Calculated properties

Compound, Symmetry, Case, Functional, Remark, Mean atomic volume [Å^3/atom], measured
chromium nitride (CrN), P-6m2, -, PBE, -, 8.1, CrN (Fm-3m): volume 8.92 Å³/atom (diffraction)
zinc-blende indium nitride, -, -, PBEsol, -, 15.5, InN (P63mc): volume 15.39 Å³/atom (diffraction)
WMoSiN, Pmm2, -, PET-MAD-S 1.6 (machine-learned potential), -, 12.8, -
BaAl2ZrO6, R32, at 12 GPa, PBE, -, 10.5, -
Ca2Mg2HfScGe4, Amm2, +1.6% biaxial strain in the (001) plane, PBEsol, -, 21.1, -
Fe7Co, Immm, "(001) biaxial strain, ε = -0.5%", MEAM (force field), -, 11.6, -
BiGaSe2Te, R3m, -, PET-OMAD-S+D3(BJ) (machine-learned potential), -, 24.7, -
SrAg2Si2, I4/mmm, "(001) biaxial strain, ε = +3%", PET-MAD-S 1.6 (machine-learned potential), -, 20.9, unstrained SrAg2Si2 (I4/mmm): volume 20.11 Å³/atom (diffraction)
ordered Cs0.5Na0.5PbBr3, P4/mmm, at 2 GPa, PBEsol+D3(BJ), -, 35.8, -
ordered In0.5Ga0.5S0.75Se0.25, P3m1, "(0001) biaxial strain, ε = +1%", PET-MAD-S 1.6+D3(BJ) (machine-learned potential), -, 24.9, -
ZrPCl, P3m1, "(0001) biaxial strain, ε = -0.8%", PET-OMat-S+D3(BJ) (machine-learned potential), -, 22.5, -
MnP-type iron monophosphide, Pnma, -, PBEsol, -, 11.0, volume 11.80 Å³/atom (diffraction)
BaAlGaO3H2, P-62c, -, PBEsol, -, 12.7, -
ordered Ge0.375Si0.625, P3m1, "(0001) biaxial strain, ε = -1%", LDA, -, 20.0, -
Sc3InN4, P4/mmm, -1% uniaxial strain along [100], PET-MAD-S 1.6 (machine-learned potential), -, 11.6, -
BaPbZr2O6, Amm2, -, LDA, -, 14.2, -
Pd2AgAu, Fm-3m, -, EAM (force field), -, 16.0, -
ordered Ge0.25Si0.75, R3m, "(0001) biaxial strain, ε = -1.5%", PBEsol, -, 20.6, -
RuCo3Si8, R-3m, at 4 GPa, GFN1-xTB (tight binding), -, 14.1, -
La2CoPtSi2, Pmmn, -, PBE, -, 20.7, -
antimony telluride (Sb2Te3), R-3m, -, LDA, -, 30.5, "volume 31.97 Å³/atom (302 K, diffraction)"
Ni2Cu3Al2, R3m, "(0001) biaxial strain, ε = -1%", EAM (force field), doubtful: it relaxed to a cell whose proportions differ from the given one's by over 8%, 12.7, -
zinc-blende germanium carbide, F-43m, -, PBEsol, -, 11.9, -
Li2Sn2C3, R3m, "(0001) biaxial strain, ε = +0.8%", PET-OMAD-S (machine-learned potential), -, 14.0, -
Zr2CoAsP, P63/mmc, -, PBE, -, 16.8, -
ordered GeS0.5Se0.5, R-3m, at 2 GPa, MACE-MPA-0 (machine-learned potential), -, 20.8, -
Ga4C, R-3m, "(0001) biaxial strain, ε = -0.5%", MACE-MPA-0 (machine-learned potential), -, 19.3, -
B1 cesium fluoride, -, -, rev-vdW-DF2, -, 27.7, volume 27.11 Å³/atom (diffraction)
IrRuNi2Si4, Pm, -, PET-OMat-S (machine-learned potential), -, 13.2, -
Ba3ZrSn2O9, P4/mmm, -, PBEsol, -, 14.3, -
Sn2ScTaO6, P4/mmm, -, PBE, -, 13.6, -
Ta2Te5, I4/mmm, -, MACE-MPA-0 (machine-learned potential), -, 50.6, -